1. AuAlTeSe in Pmm2: optB88-vdW energy of formation -0.3 eV per atom
2. GeMoCSn in R3m, in the unit cell of GeVCSn: LDA density of states within about 0.2 eV of the Fermi level 0.767 states/eV per atom, mean Fermi velocity 4.133 10⁵ m/s
3. HfWN2 in P4/mmm: PBE energy of formation -0.8 eV per atom
4. CaMg₂Bi₂ in P3̄m1, +0.5% biaxial strain parallel to (0001): PET-OMAD-S (machine-learned potential) volume 30 Å³ per atom [observed: unstrained CaMg2Bi2 (P-3m1): volume = 29.57 Å³/atom (173 K, diffraction)]